First-principles data

According to GW (G0W0@PBE), PbTiO3 (lead titanium oxide) (P4mm) (+1% biaxial strain in the (001) plane) has a calculated band gap of 3.40 eV.
At the PBEsol level, Cd4SeS3 (Cm) shows a bulk elastic modulus of 59 GPa.
According to AM05, fluorite CdF2 (Fm-3m) (-0.8% biaxial strain in the (001) plane) has an E(ε) − E(0) of 1.014 meV/atom and an avg. in-plane stress (+ = tension) of -1.387 GPa.
According to PET-OMat-S+D3(BJ) (machine-learned potential), CaMg2N2 (P-3m1) has a mean atomic volume of 12.9 Å3/atom.
At the PW91 level, fcc Au (-1% biaxial strain in the (001) plane) (remark: doubtful) shows an E(ε) − E(0) of -0.027 meV/atom.
According to LDA, KF (Fm-3m) has a bulk elastic modulus of 44 GPa. In the lab, it shows a bulk modulus of 30.5 GPa.
According to PBE0@PBE, GaAl2As2Sb (I-4m2) has a calculated band gap of 2.35 eV.
At the GW (G0W0@PBE) level, β-Mg3As2 (P-3m1) shows a calculated Eg^dir of 1.506 eV. As measured, Mg3As2 (cubic, Ia-3) has a band gap of 2.6 eV.
According to PBEsol on HSE06 bands + SOC, NaInO2 (sodium indium oxide) (R-3m) (+2.4% biaxial strain in the (0001) plane) has a direction-averaged μe at 300 K of 177.9 cm² V⁻¹ s⁻¹, an electron mobility μn (avg. in strained plane, T = 300 K) of 197.1 cm² V⁻¹ s⁻¹ and an electron mobility perpendicular to the strained plane at 300 K of 139.4 cm² V⁻¹ s⁻¹.
According to PBEsol, cubic ReO3 (-3% biaxial strain in the (111) plane) has a mean carrier speed at the Fermi energy of 8.952 10⁵ m/s, an orientationally averaged unscreened plasma frequency of 5.943 eV, a ħω_p,ab of 5.851 eV, an unscreened plasma frequency along c of 6.125 eV, a ρ × λ (directional average) of 12.66 10⁻¹⁶ Ω m² and a basal-plane resistivity scaling figure of merit (ρ0λ) of 12.91 10⁻¹⁶ Ω m². When ReO3 (Pm-3m) is measured, the plasma energy is 5.5 eV (by Drude analysis of optical data, on a bulk sample). When unstrained ReO3 (Pm-3m) is measured, the plasma energy is 5.5 eV.
According to PET-OMAD-S (machine-learned potential), intermetallic ScAgSn (F-43m) (remark: without LO-TO splitting) has a highest phonon wavenumber at q = 0 (without LO–TO splitting) of 205 cm^-1.
According to HSEsol, rhombohedral AgBiSe2 has a calculated band gap of 0.58 eV. Measurements on AgBiSe2 (P-3m1) find a band gap of 0.6 eV (at an unstated temperature).